Simulation summary

DFT-PBEsol gives the (100) face of SrCaGe [P4/nmm] (22.0 Å slab) a VBM depth below vacuum of 2.87 eV.
DFT-r2SCAN gives the (010) surface of In4GaAs4Sb [Imm2] (8.6 Å film) a VBM depth below vacuum of 4.85 eV.
DFT-PBEsol predicts that the (001) face of CsAuTe [Pmma] (14.5 Å slab) has a VBM depth below vacuum of 3.52 eV.
HISS gives the (100) face of KCO₂H [Cmcm] (8.8 Å slab) a VBM depth below vacuum of 8.71 eV.
DFT-PBEsol predicts that a sheet of WSTe [P63mc] (2 layers) (remark: doubtful) has a VBM depth below vacuum of 3.23 eV.
DFT-PBEsol predicts that the (100) face of HgGeSe [P2₁/m] (3.9 Å slab) has a VBM depth below vacuum of 4.96 eV.
HSEsol predicts that the (100) face of K₃F₂Br [Immm] (4.3 Å slab) has a VBM depth below vacuum of 6.17 eV.
r2SCAN+D3(BJ) predicts that the (112̄0) face of In₂Ga₂AsSb₃ [P3m1] (8.8 Å slab) has a VBM depth below vacuum of 5.01 eV.
revTPSS predicts that a neutral Pt-on-S antisite in a sheet of PtS2 (36-atom cell) (remark: doubtful) has a VBM depth below vacuum of 6.14 eV.
DFT-r2SCAN predicts that a (110) slab of AgBSe₂ (thickness: approx. 8 Å, indexing: ordered cell, substitution: S for outermost Se) has a VBM depth below vacuum of 5.66 eV.
optB86b-vdW predicts that the (010) surface of Cd2P3I [C2/c] (13.9 Å film) has a VBM depth below vacuum of 4.68 eV.
DFT-PBEsol gives the (010) face of YHOS [P2₁/m] (5.8 Å slab) a VBM depth below vacuum of 4.95 eV.
r2SCAN+D3(BJ)-ATM predicts that a neutral Se vacancy (next to 2 Al and 1 Ga) in a sheet of GaAlSe₃ (60-atom supercell) (remark: doubtful) has a VBM depth below vacuum of 5.87 eV.
DFT-HSE06 gives the (010) face of Ca₂ScBiO₆ [P2₁/c] (5.8 Å slab) a VBM depth below vacuum of 6.64 eV.
DFT-HSE06 gives the (001) face of CdSe [P4₂/mnm] (10.8 Å slab) a VBM depth below vacuum of 6.15 eV. As measured, CdSe (P63mc) has an ionisation energy of 6.62 eV (photoemission).
BEEF-vdW gives a (112̄0) slab of Ga₃AlPSb₃ (thickness: approx. 8 Å, indexing: ordered cell, substitution: Bi for outermost Sb) a VBM depth below vacuum of 4.71 eV.
rSCAN predicts that the (001) face of AlP [P4₂/mnm] (7.8 Å slab) has a VBM depth below vacuum of 6.04 eV.
r2SCAN+D3(BJ)-ATM gives the (010) surface of MgCdZn2Se4 [Cm] (8.2 Å film) a VBM depth below vacuum of 6.13 eV.
DFT-r2SCAN gives the (010) surface of Mg2Cd2ZnS5 [Cm] (6.0 Å film) a VBM depth below vacuum of 6.30 eV.
TM gives the (010) face of InAl₂N₃ [Imm2] (14.6 Å slab) a VBM depth below vacuum of 5.85 eV.
DFT-HSE06 gives the (100) surface of Cd4HgTe5 [I-4m2] (4.6 Å film) a VBM depth below vacuum of 5.75 eV.
BEEF-vdW predicts that a two-dimensional crystal of In₂Ga₂Se₅Te [Cm] (2-layer stack) (remark: doubtful) has a VBM depth below vacuum of 5.93 eV.
optPBE-vdW predicts that the (112̄0) face of BaSrZn₂Sn₂ [P3̄m1] (4.6 Å slab) has a VBM depth below vacuum of 3.34 eV.
r2SCAN+rVV10 predicts that the (010) face of Ag₂SiSe₃ [P2₁/c] (10.3 Å slab) has a VBM depth below vacuum of 5.67 eV.
DFT-r2SCAN predicts that the (100) face of RbCl₃ [P1̄] (16.5 Å slab) has a VBM depth below vacuum of 7.12 eV.
GAM predicts that the (110) surface of Pb3Sn2S3Se2 [I4mm] (8.9 Å film) has a VBM depth below vacuum of 4.14 eV.
r2SCAN+rVV10 predicts that the (010) surface of Cd2SnO4 [C2/m] (8.2 Å film) has a VBM depth below vacuum of 6.05 eV.
DFT-PBEsol gives the (110) face of ThTlTe₂Br [P2₁/m] (8.0 Å slab) a VBM depth below vacuum of 5.60 eV.
DFT-r2SCAN predicts that the (110) face of SnSTe [Imma] (8.3 Å slab) (remark: doubtful: this method may have relaxed the cell to another structure than the given one) has a VBM depth below vacuum of 5.80 eV.
DFT-r2SCAN gives the (112̄0) face of Ga₃Al₂P₄Sb [R3m] (5.9 Å slab) a VBM depth below vacuum of 5.33 eV.
DFT (LDA) predicts that the (010) surface of Cd2HgSeTe2 [Cm] (9.0 Å film) has a VBM depth below vacuum of 5.47 eV.
DFT-HSE06 predicts that the (001) surface of MgZnS2 [Pnma] (13.7 Å film) has a VBM depth below vacuum of 6.37 eV.